DFT results

## AlVO4 (Cmcm)
HSE06 hybrid DFT results
remark: with a line 82% as strong at 688 cm⁻¹
wavenumber of the most intense infrared band calculated with HSE06: 430 cm^-1

## Ba3ZnAl4 (P6_3mc, No. 186)
r2SCAN, from the optical spectrum results
ħω_p (Drude): 2.67 eV

## Ag3ZnIn (P2_1/m, No. 11)
r2SCAN meta-GGA results
r2SCAN electron-phonon resistivity at 300 K in the lowest-resistivity direction: 5.68 uOhm cm
resistivity anisotropy ρ_max/ρ_min (r2SCAN): 1.86
Ziman resistivity ρ_e-ph at T = 77 K (r²SCAN): 1.58 uOhm cm
temperature coefficient of the phonon-limited resistivity at 300 K: 0.343 % per K
r2SCAN Drude scattering time τ at 300 K: 11.7 fs
r2SCAN plasma frequency: 7.51 eV

## aluminium niobate (AlNbO4) (Cmmm, No. 65)
r2SCAN meta-GGA results
conduction-band effective mass: 1.03 m₀

## Fe7Ni2(12-33) surface (P-3m1, No. 164)
r2SCAN meta-GGA results
work function φ: 4.19 eV

## Sr3Ge2N2 (P21/m), (101) surface
r2SCAN meta-GGA results
E_surf: 0.86 J/m²

## PbAuO2 (P-1, No. 2)
GLLB-SC results
calculated offset of the lowest direct bandgap above the fundamental bandgap with the GLLB-SC functional: 0.53 eV

## Y6FeSb2 (P-62m, No. 189)
r2SCAN+rVV10 results
V/N: 27.2 A^3/atom
experimental value: volume = 26.85 Å³/atom (diffraction)

## orthorhombic neodymium sesquisulfide
r2SCAN meta-GGA results
remark: 4f moments left out
magnetization M: 0.00 μB/atom

## CaAl2Ge2O8 (P-3, No. 147)
r2SCAN meta-GGA results
D_calc: 3.43 g/cm3
E_hull (compound itself excluded from the hull): 42 meV atom⁻¹
E_coh per atom: 5.72 eV/atom

## KCu3Te3(11-23) surface (R-3, No. 148)
r2SCAN meta-GGA results
E_surf: 0.23 J/m²

## Ga8As7P (F-43m)
r2SCAN's bands fitted to HSE06's (with spin-orbit coupling) results
HSE06 band gap of the underlying bands, including spin–orbit coupling: 1.33 eV

## InAl4Sb5 (Imm2, No. 44)
r2SCAN+rVV10 results
V/N: 30.2 A^3/atom

## Co5Al6 (Immm, No. 71)
r2SCAN meta-GGA results
remark: the magnetic order is undecided
site magnetic moment (max.): 0.52 μ_B
μ_0M: 0.00 T
magnitude of the spin polarization at the Fermi level: 0.00 %
energy of the lowest non-ferromagnetic order relative to the ferromagnetic state: -3 meV per magnetic atom

## HP3-silicon disulfide
Pollmann-Büttner model on r2SCAN+rVV10, with the ions' screening results
direct-exciton E_B with ionic screening included: 0.1029 eV
radius of the direct exciton with lattice screening: 10.0 Å

## InAlP2 (P-4m2, No. 115)
a fit to the RPA's screening (on r2SCAN's bands) results
range-separation parameter μ: 1.21 Å⁻¹

## Pd2Sn (Pnma, No. 62)
r2SCAN meta-GGA results
ΔE_f: -0.53 eV/atom

## KU2P3O14 (Pbcn, No. 60)
r2SCAN meta-GGA results
ΔE_f: -2.79 eV/atom

## perovskite SrOsO3(100) surface (Pnma, No. 62)
r2SCAN meta-GGA results
E_surf: 1.25 J/m²

## Mg14HgCdO16 (P4/mmm, No. 123)
r2SCAN meta-GGA results
mean free path above which phonons carry half of the heat at 300 K (Boltzmann transport, r²SCAN): 18.1 nm
r2SCAN-BTE orientationally averaged lattice thermal conductivity at 300 K in the isotopically pure limit: 7.01 W/m·K
4ph scattering rate Γ_4ph normalised by the total rate for heat-carrying modes at 300 K (BTE with r2SCAN force constants): 8.3 %

## Sc5Sb4S (R-3m, No. 166)
r2SCAN+rVV10 results
modulus of elasticity in shear: 46 GPa
Young's modulus E: 114 GPa

## BiOF (Pbcm)
r2SCAN meta-GGA results
V/N: 14.7 A^3/atom
experimental value: BiOF (P4/nmm): volume = 14.66 Å³/atom (diffraction)

## Ga2TeSe2 (I4_1md, No. 109)
r2SCAN meta-GGA results
D_calc: 4.84 g/cm3
E_hull (compound itself excluded from the hull): -18 meV atom⁻¹
E_coh per atom: 3.22 eV/atom

## SrCaMn(PO4)2 (P-1, No. 2)
r2SCAN+U results
calculated lowest direct bandgap: 4.51 eV
calculated band gap including spin-orbit coupling: 4.51 eV